[OFR2] V6IrAu in Pm-3, no. 200, neutral Au vacancy (Vac_Au), 32-atom cell: density of states within about 0.4 eV of the Fermi level = 1.125 states/eV per atom
[r²SCAN] Cu2ZnSnS4 (copper zinc tin sulfide) in I-42m, no. 121, Mn-on-Cu substitution (Mn_Cu), 1 in 8: lattice constant a = 5.450 Å, lattice constant c = 10.90 Å, mean distance from the doped site to its 4 nearest neighbours = 2.397 Å, change in volume per atom = 2.200 %
[vdW-DF2] Pd2Ge3 in Pnma, no. 62, (001) face, 12.6 Å film: density of states within about 0.2 eV of the Fermi level = 0.366 states/eV per atom
[optB88-vdW] ScHfIr2 in P4/mmm, no. 123, (110) face, 6.6 Å film (remark: doubtful: it includes the strain energy of another functional's geometry): surface energy = 2.01 J/m2
[vdW-DF-cx] beta-lutetium pyrosilicate, Ag-on-Lu substitution (Ag_Lu), 1 in 6: net spin moment of the cell = 2 μB, largest spin moment on one atom = 0.721 μB
[PBEsol+DMFT] Rh6Al2B in Fm-3m, no. 225: calculated band gap = 0.00 eV
[HSE06] A15 Ta3Au in Pm-3n: calculated band gap = 0.00 eV [lab value: band gap 0 eV (A15, a metal, no gap)]
[r²SCAN] LaAg2Zn2, slab cut parallel to the (100) plane, about 8 Å thick (on the ordered crystal's own axes), with Cu for the outermost Ag: work function = 3.42 eV
[PBEsol+DMFT] Hf5Si3 in P6_3/mcm, no. 193, Fe-on-Si substitution (Fe_Si), 16.7% Fe: largest lasting moment of a d shell in the paramagnet = 0.938 μB, largest instantaneous moment of a d shell = 2.025 μB
[PBEsol] YB6 (yttrium hexaboride) in Pm-3m, no. 221, Te-on-B substitution (Te_B), 1 in 24: lattice constant a = 4.215 Å, mean distance from the doped site to its 5 nearest neighbours = 2.372 Å, change in volume per atom = 10.52 %
[AM05] Ag3Sn in Cmcm, no. 63 (remark: doubtful: it includes the strain energy of another functional's geometry): formation energy = 0.02 eV/atom [lab value: Ag3Sn (Pmmn): formation enthalpy -18.76 kJ/mol (298.15 K, solid-state EMF at 327-427 K)]
[r2SCAN+D3(BJ)-ATM+SOC] Pt5S2Se6Te2 in Cm, no. 8: density of states within about 0.4 eV of the Fermi level = 0.238 states/eV per atom